Calculated properties

formula; space group; case; measured; functional; remark; result
Cr4VTe8; P-3m1; arsenic dopant on a tellurium site (4-fold site), on 1 of 16 sublattice sites; -; PBEsol; -; ΔE_sub 0.30 eV
Ag6TaNbTe8; P-4m2; lead dopant on a silver site (site 1 of 3), on 1 of 12 sublattice sites; -; DSH; doubtful: the k-mesh, or the interpolation on it, may be too coarse; "calculated widest gap in the density of states around E_F 0.890 eV; calculated E_LUMO − E_HOMO 0.890 eV"
GeBi2Sb2Te7; P-3m1; -; -; HSE06; -; "calculated widest gap in the density of states around E_F 0.745 eV; calculated E_LUMO − E_HOMO 0.745 eV"
TaFeGe; Pnma; (010) surface, 3.8 Å film; -; r2SCAN; -; "average DOS within approximately ±0.2 eV of the Fermi level 0.606 states/eV per atom; electron spin polarization in an energy window around E_F 3.22 %; largest local magnetic moment (spin contribution) 2.456 μ_B"
Ti2Sn2SSe7; P3m1; neutral selenium interstitial, 36-atom host supercell, chemical potentials taken from the elemental phases; -; rVV10; doubtful: the cells may differ in a second way, such as a distortion that only some of them made, so their differences needn't come from the stated change; E_f 0.99 eV
La6In2CO; Fm-3m; scandium dopant on an indium site, on 1 of 8 sublattice sites; -; LDA; doubtful: it includes the strain energy of another functional's geometry; ΔE_sub 2.53 eV
Y2RhPd; P4/mmm; -; -; r2SCAN+rVV10; -; average DOS within approximately ±0.4 eV of the Fermi level 0.527 states/eV per atom
TiAu8; I4/mmm; copper dopant on a gold site (next to 11 Au and 1 Ti), on 1 of 24 sublattice sites; -; HSE06; -; ΔE_sub -0.10 eV
FeCo3Rh4As8; Cm; -; -; optPBE-vdW; -; average DOS within approximately ±0.4 eV of the Fermi level 0.526 states/eV per atom
Sc5Co2Au; Fmmm; neutral Co vacancy (site 2 of 2), 32-atom cell, from the pure elements; -; r2SCAN; -; E_f 0.96 eV
VH4O2I2; C2/m; -; -; PBEsol+SOC; -; "largest local magnetic moment (spin contribution) 2.598 μ_B; max. abs. orbital moment on a single atom 0.019 μ_B"
Sr4SbBr5; C2/m; -; -; sX-LDA; -; calculated energy gap 1.74 eV
Mg5Zn; R32; mercury dopant on a zinc site, on 1 of 8 sublattice sites; -; SCAN+rVV10; doubtful; average DOS within approximately ±0.4 eV of the Fermi level 0.307 states/eV per atom
Cu3AsS4; Fmm2; -; Cu3AsS4 (Pmn21): volume = 18.46 Å³/atom (diffraction); r2SCAN; -; atomic volume 18.1 Å3/atom
BaMnPF; P4/nmm; (100) surface, 3.9 Å film; -; r2SCAN; -; calculated energy gap 0.00 eV
FeNi2; P-62m; neutral iron vacancy (site 2 of 2), periodic cell with 27 atoms; -; r2SCAN+rVV10; -; "average DOS within approximately ±0.4 eV of the Fermi level 0.777 states/eV per atom; electron spin polarization in an energy window around E_F -65.12 %; total spin moment m_s of the cell 35.85 μ_B; largest local magnetic moment (spin contribution) 3.228 μ_B"
Hf6NiSe2; P31m; neutral Ni interstitial, 27-atom cell; -; PBEsol+DMFT; -; "largest local d moment surviving at long times in the paramagnet 0.054 μ_B; maximum short-time (τ = 0) d-shell moment 1.073 μ_B"
AgBiSBr2; Cmcm; As substituting for S, 1 in 6; -; rVV10; -; "calculated widest gap in the density of states around E_F 0.259 eV; calculated E_LUMO − E_HOMO 0.000 eV"
Sc3Cu4Si2; P-62m; (10-10) surface, 21.9 Å film; -; MACE-MPA-0 (machine-learned potential); -; surface energy per unit area 1.67 J/m²
LaYNi4Sn2; P-6m2; -; -; vdW-DF; -; calculated energy gap 0.00 eV
RbKPtTe2; Imm2; (100) surface, 10.0 Å film; -; PBEsol; -; surface energy per unit area 0.72 J/m²
(1 0 0)-oriented HgZnSeTe surface; Pmn21; 4.3 Å thick film; -; HSE06; -; calculated minimum direct energy gap 2.595 eV
Ti2TaMn; P4/mmm; -; -; MACE-MPA-0 (machine-learned potential); -; lowest ω_opt(Γ) (< 0 if imaginary) 112.1 cm⁻¹
(1 0 0)-oriented RhNi3 surface; I4/mmm; 5.3 Å thick film; -; r2SCAN; doubtful: it includes the strain energy of another functional's geometry; surface energy per unit area 2.48 J/m²